Simulation summary

- BaO3PtSr in C2/m, monoclinic: GGA-PBEsol volume 16.0 Å³/atom
- Cd4Hg2S3Se2Te in Cm, monoclinic, (001) biaxial strain, ε = -3.6%: SG4 volume 26.5 Å³/atom
- Co2Ni2Ru in R-3m, rhombohedral, (0001) biaxial strain, ε = +0.8%: GGA-PBEsol volume 11.3 Å³/atom
- zinc blende HgSe: Stillinger-Weber (force field) volume 28.1 Å³/atom; vs expt.: volume = 28.07 Å³/atom (diffraction)
- LiO in P-62m: PET-OMat-S (machine-learned potential) volume 8.4 Å³/atom; vs expt.: LiO (P63/mmc): volume = 8.37 Å³/atom (diffraction)
- CdPbSnSe2Te in Imm2: PET-OMat-S (machine-learned potential) volume 29.0 Å³/atom
- CuAl2-type NiTa2: r²SCAN volume 15.5 Å³/atom; vs expt.: volume = 15.55 Å³/atom (diffraction)
- ZrS3 in P21/m, +0.75% uniaxial strain along [100]: r²SCAN+rVV10 volume 21.0 Å³/atom
- CdGe4Te5 in I4/mmm: r²SCAN volume 26.9 Å³/atom
- ReB2 in R-3m, +0.8% biaxial strain in the (10-10) plane: PET-OMAD-S (machine-learned potential) volume 8.9 Å³/atom; vs expt.: unstrained ReB2 (P63/mmc): volume = 9.08 Å³/atom (diffraction)
- S2SeSr6Te3 in C2, monoclinic: GGA-PBEsol volume 31.8 Å³/atom
- AgInLa6Zn4 in I4/mmm, tetragonal: r²SCAN+SOC volume 27.5 Å³/atom
- GaS in R-3m, -2% uniaxial strain along [11-20]: rev-vdW-DF2 volume 21.7 Å³/atom; vs expt.: unstrained GaS (P63/mmc): volume = 21.57 Å³/atom (diffraction)
- K2Li4BiAs in Pmm2: optB88-vdW volume 26.5 Å³/atom
- TaWIr6 in P-6m2: GGA-PBEsol volume 14.5 Å³/atom
- Sn2ZrS3Se3 in P3m1, at 1 GPa: r²SCAN+rVV10 volume 23.7 Å³/atom
- delafossite CuO2Sc in R-3m, rhombohedral, (11-20) biaxial strain, ε = +0.5%: r²SCAN volume 12.8 Å³/atom; vs expt.: unstrained CuO2Sc (R-3m): volume = 12.75 Å³/atom (diffraction)
- LaRbSTe in R3m, rhombohedral: r²SCAN volume 35.7 Å³/atom
- Ni2SbSn in R-3m, rhombohedral: GGA-PBEsol volume 17.3 Å³/atom
- NiO2Zn in Pmmm, orthorhombic: r²SCAN volume 9.4 Å³/atom
- C3Ca3Se in Cmmm, orthorhombic: HSE volume 21.1 Å³/atom
- HfAlSi in Fdd2: HSE12s+SOC volume 17.3 Å³/atom
- CGeSiSn in Cc, monoclinic, at a pressure of 10 GPa: SG4 volume 16.2 Å³/atom
- WIr3 in Pm-3m: PET-OMAD-S (machine-learned potential) volume 14.3 Å³/atom; vs expt.: WIr3 (P63/mmc): volume = 14.35 Å³/atom (diffraction)
- Al4CN2O in I-42m, tetragonal, at a pressure of 3 GPa: PET-OMAD-S (machine-learned potential) volume 10.7 Å³/atom
- CdSc3Zn2 in P4/mmm, tetragonal: r²SCAN volume 19.6 Å³/atom
- Cu2HfY3 in P4/mmm, tetragonal: PET-OMat-S (machine-learned potential) volume 22.7 Å³/atom
- MnNi in Pmmn, orthorhombic: MACE-MPA-0 (machine-learned potential) volume 11.6 Å³/atom; vs expt.: MnNi (P4/mmm): volume = 11.89 Å³/atom (diffraction)
- BMg3N3 in P63/m, hexagonal: PET-OMAD-S (machine-learned potential) volume 10.1 Å³/atom; vs expt.: BMg3N3 (P63/mmc): volume = 12.46 Å³/atom (diffraction)
- ordered In0.4Ga0.2Al0.4P in I-4m2, tetragonal: SevenNet-l3i5 (machine-learned potential) volume 23.0 Å³/atom
- CoPtRuTa in P2/m, monoclinic: r²SCAN+rVV10 volume 13.8 Å³/atom
- Pd2CuZn5 in I4/mmm: DFT-LDA volume 13.0 Å³/atom